First-principles data

WC run on antifluorite lithium sulfide [Fm-3m, #225] finished: mean atomic volume = 16 Å3/atom; vs expt.: volume 15.62 Å³/atom (diffraction)
HSE run on trigonal tellurium (0001), t_film = 15.9 Å finished: work function = 4.6 eV; vs expt.: Te (A8, P3121): work function 4.76 eV (photoelectric)
PBE0@PBE run on magnesium zinc chloride MgZnCl4 [C2/m, #12], isolated sheet, 2L finished: conduction band minimum below the vacuum level = 2.6 eV
LDA run on TiSnSe4 [P2/m], sheet, 4 layers finished: work function = 6.0 eV
GGA-PBEsol run on magnesium zinc oxide MgZnO2 [P4/mmm, #123], (110) facet, t_film = 6.3 Å finished: surface energy σ = 1.1 J m⁻²
BLYP run on hafnium vanadium hydride HfV2H4 [I4_1/a, #88] finished: mean atomic volume = 9 Å3/atom
PET-OMat-S+D3(BJ) (machine-learned potential) run on TaYBr2Cl6 [P1, #1] finished: bulk modulus B0 = 11 GPa
LAK run on rocksalt scandium nitride (001), t_film = 6.8 Å finished: conduction band minimum below the vacuum level = 3.0 eV
GGA-PBE run on Sn3SiO8 [Cmmm, #65], oxygen-site fluorine (FO) (next to 1 Si and 2 Sn), site fraction 1/16 finished: unit-cell edge length a = 6.802 Å, unit-cell parameter b = 6.616 Å, c lattice constant = 6.274 Å, doped-site bond distance d_avg, averaged over the 3 nearest neighbours = 2.198 Å, ΔV_atom/V_atom = 3.611 %
WC run on BaSrTi2O6 (BST50) [Amm2, #38] finished: calculated largest energy gap near the Fermi level = 2.015 eV, calculated E_gap (HOMO-LUMO) = 2.015 eV; vs expt.: Ba0.5Sr0.5TiO3 (alloy, Pm-3m): optical gap 3.2 eV (film, spin-coated at 8000 rpm on Si(100), annealed 850 C, reflectance Tauc plot)
HSE run on BiSbTe3 [C2/m, #12], isolated sheet, 2L finished: calculated Eg = 0.7 eV
GGA-PBEsol run on BiAsO4 (bismuth arsenate) [I4_1/a, #88], (001) facet, t_film = 8.7 Å finished: surface energy σ = 0.6 J m⁻²
GGA-PBEsol run on Zr2InC MAX phase [P63/mmc], neutral In vacancy, 32-atom cell finished: average nearest-neighbor outward relaxation at the defect site = -0.003 Å, largest displacement magnitude among host-lattice atoms = 0.027 Å
GGA-PBE run on ZnMgGe2O6 [R3, #146], zinc-site cadmium (CdZn), site fraction 1/4 finished: calculated largest energy gap near the Fermi level = 2.577 eV, calculated E_gap (HOMO-LUMO) = 2.577 eV
GGA-PBEsol run on t-zirconia, oxygen-site fluorine (FO), site fraction 1/16 finished: unit-cell edge length a = 3.602 Å, c lattice constant = 5.137 Å, doped-site bond distance d_avg, averaged over the 2 nearest neighbours = 2.163 Å, ΔV_atom/V_atom = 0.443 %
HSE run on Ga3PAsSb (010) [Imm2, #44], t_film = 4.1 Å finished: ionization potential = 5.2 eV
GGA-PBE run on hafnium zirconium oxide Hf3ZrO8 [I-42m, #121], neutral antisite zirconium on the hafnium sublattice (ZrHf) (site 2 of 2), 48-atom simulation cell, with respect to the elemental phases finished: defect formation energy = 0.1 eV
r²SCAN run on Fe [Fm-3m], (111) surface, 11.8 Å film (remark: doubtful: it includes the strain energy of another functional's geometry) finished: surface energy σ = 3.0 J m⁻²; vs expt.: Fe (phase not stated): mean surface energy 2.1 J/m² (generally measured just below melting point)
LDA run on Pt2GeSi [P21/m], (010) surface, 5.5 Å film (remark: doubtful: it includes the strain energy of another functional's geometry) finished: surface energy σ = 1.6 J m⁻²
revPBE run on Co (cobalt) [Fm-3m, #225], (111) facet, t_film = 12.2 Å finished: net magnetization = 1.7 μB/atom
SevenNet-0 (machine-learned potential) run on altaite (lead telluride), neutral lead vacancy (VPb), supercell size: 32 atoms, chemical potential limit: Te-rich finished: defect formation energy = 0.1 eV
PET-OMat-S (machine-learned potential) run on Cd7ZnS2Se2Te4 [Pm, #6] finished: E_form = -0.5 eV atom⁻¹
GGA-PBE run on Ti2HfCN2 [I4/mmm], (110) surface, 4.4 Å film finished: work function = 2.7 eV
GGA-PBE run on titanium vanadium oxide TiVO4 [Cmmm, #65] finished: mean atomic volume = 10 Å3/atom